DFT-r2SCAN gives CrVO4 (C2/m) (using the NiVO4 cell parameters) (remark: doubtful) a maximum site-projected spin moment of 2.341 Bohr magnetons. When unstrained CrVO4 (CrVO4 type, Cmcm) is measured, the ordered moment is 2.1 μB (for Cr, neutron diffraction). DFT-HSE06 predicts that UAu2 (Cmmm) (+3% (001) biaxial strain) (remark: doubtful: the result may have an error that comes from the set-up or the analysis) has a maximum site-projected spin moment of 2.535 Bohr magnetons. Experimentally, unstrained UAu2 (P6/mmm) has an ordered moment of 1 μB (for U, 2 K, magnetometry and neutron diffraction). MN15-L predicts that Tl2MnSnTe4 (I-42m) has a maximum site-projected spin moment of 4.611 Bohr magnetons. r²SCAN+rVV10 gives C8H20AsLiO4 (C2/c) (under 9 GPa) a maximum site-projected spin moment of 0.760 Bohr magnetons.